Simulation summary

trigonal La$_{2}$YLuO$_{6}$ (P3m1, no. 156)
functional: GGA-PBE
effective mass of electrons: 1.65 m_0

trigonal Na$_{2}$LiClBr$_{2}$ (P3m1, no. 156), under biaxial strain of -2% in the (0001) plane
functional: PBE+D3
theoretical E$_{gap}$: 4.26 eV

AlBP2 (P-6m2)
functional: vdW-DF-C09
remark: doubtful: it relaxed to a cell whose proportions differ from the given one's by over 8%
average volume per atom: 20.3 Å³ per atom

tetragonal GaInY$_{2}$As$_{4}$ (P4/mmm, no. 123)
functional: r²SCAN
average volume per atom: 23.6 Å³ per atom

tetragonal MnCuZnAl (P4mm, no. 99), under 12 GPa
functional: GGA-PBE
lattice parameter along the a axis: 2.700 Å
c-axis length: 6.655 Å
density: 7.220 g/cm^3
average nearest-neighbor distance: 2.523 Å
shortest Al–X distance (X in the first shell): 2.520 Å
maximum distance from Al to its first-shell neighbors: 2.700 Å

orthorhombic GaSc$_{5}$N$_{6}$ (Amm2, no. 38), under biaxial strain of -1% in the (001) plane
functional: PET-OMAD-S (machine-learned potential)
average volume per atom: 12.7 Å³ per atom

alpha-Si$_{3}$N$_{4}$
functional: AM05
average volume per atom: 10.5 Å³ per atom
experiment: volume 10.49 Å³/atom (diffraction)

cubic perovskite PbSnO$_{3}$ (Pm-3m, no. 221), uniaxial strain ε = +2% along [001]
functional: HSE06@PBE
theoretical E$_{gap}$: 2.91 eV
experiment: unstrained PbSnO3 (Fd-3m): band gap 2.8 eV (powder, UV-vis diffuse reflectance)

orthorhombic ordered Sn$_{0.125}$Si$_{0.875}$ (Pmm2, no. 25), under 2 GPa
functional: GGA-PBEsol
lattice parameter along the a axis: 3.904 Å
b: 7.820 Å
c-axis length: 5.518 Å
density: 3.108 g/cm^3
average nearest-neighbor distance: 2.360 Å
Sn-site bond length averaged over the 4 nearest neighbours: 2.532 Å

CePt2Si2 (P4/nmm)
functional: GGA-PBEsol
remark: doubtful: it includes the strain energy of another functional's geometry
E$_{f}$: -1.09 eV/atom

tetragonal Zn$_{2}$SiO$_{4}$ (I-42d, no. 122), under biaxial strain of +0.75% in the (001) plane
functional: PET-OMat-S (machine-learned potential)
energy relative to the unstrained structure: 0.562 meV atom⁻¹
mean in-plane normal stress in the tension-positive convention: 1.034 GPa

cubic Cs$_{2}$SiF$_{6}$ (Fm-3m, no. 225)
functional: DFT-LDA
effective mass of electrons: 0.48 m_0

diamond (C), uniaxial strain ε = -1.5% along [110]
functional: GGA-PBEsol
remark: without LO-TO splitting
maximum zone-center phonon frequency (no LO-TO splitting): 1344 cm-1
experiment: unstrained C (diamond, Fd-3m): highest zone-centre phonon 1332 cm⁻¹ (single crystal, Raman)

orthorhombic InBN$_{2}$ (Aem2, no. 39)
functional: DFT-LDA
theoretical E$_{gap}$: 1.01 eV

InBr$_{3}$, ultrathin sheet
functional: GGA-PBE
remark: doubtful
directionally averaged hole effective mass (harmonic mean): 1.132 m_0

tetragonal RbNbO$_{3}$ (P4mm, no. 99)
functional: GGA-PBEsol
theoretical E$_{g}$^dir: 2.625 eV

cubic La$_{3}$MnBr$_{3}$ (Pm-3m, no. 221), FM state
functional: DFT-LDA
N(E) within ~0.4 eV of E$_{F}$: 1.003 states/eV per atom
spin polarization around the Fermi energy: -12.62 %
largest single-site spin moment (m$_{max}$): 2.073 μ_B

Mg3B2CrO8 (Pc)
functional: PBE+U
largest single-site spin moment (m$_{max}$): 2.230 μ_B

AuSbS2 (P4mm)
functional: DFT-LDA
average Fermi velocity: 9.598 10⁵ m/s

MgAl$_{2}$O$_{4}$ spinel (Fd-3m, no. 227)
functional: HSE06@PBE
theoretical E$_{gap}$: 7.08 eV

tetragonal WNbCo$_{6}$ (P4/mmm, no. 123), under biaxial strain of +2.4% in the (001) plane
functional: r²SCAN
N(E) within ~0.2 eV of E$_{F}$: 0.906 states/eV per atom
energy relative to the unstrained structure: 16.99 meV atom⁻¹
mean in-plane normal stress in the tension-positive convention: 9.615 GPa

monoclinic NiAuIn$_{2}$ (P2/m, no. 10)
functional: GGA-PBE
N(E) within ~0.4 eV of E$_{F}$: 0.381 states/eV per atom

orthorhombic Pb$_{3}$SnZr$_{2}$O$_{9}$ (Cmmm, no. 65), under 12 GPa
functional: r²SCAN
remark: doubtful
effective mass of electrons: 0.30 m_0

trigonal Zr$_{2}$HfCN$_{2}$ (P3m1, no. 156)
functional: MACE-MPA-0 (machine-learned potential)
compression modulus: 259 GPa